DFT results

HSE06 gives a tetragonal Ni2RhSc3(110) slab [P4/mmm] (6.6 Å thick layer) a calculated band gap of 0.00 eV.
In experiments on bulk BaSn3 (P63/mmc), the band gap is 0 eV (metallic, no gap). r2SCAN predicts that the (0001) surface of BaSn3 [P63/mmc] (10.8 Å film) has a calculated band gap of 0.00 eV.